formula, space group, system, method, result, lab value
Si2CGe, R3m, "Al substituting for Si (3-fold site), 1 in 14", PBE, unit cell dimension a 3.421 angstrom; cell parameter along the c axis 18.22 angstrom; average distance from the dopant site to its 3 nearest neighbors 2.150 angstrom; relative change in mean atomic volume 0.745 %, -
InP (indium phosphide), -, "(110)-oriented surface, 10.4 Å thick", HSE06@PBE, CBM depth below vacuum 3.88 eV, "electron affinity 4.4 eV ((110) face, derived from the photoelectric threshold)"
3R-molybdenum diselenide, R3m, "2D sheet, 1-layer slab", rev-vdW-DF2, electron effective mass 0.56 mₑ, -
Ru2CoSn, Fm-3m, "(110) surface, 6.5 Å film", PET-OMat-S (machine-learned potential), surface energy 1.59 J/m2, -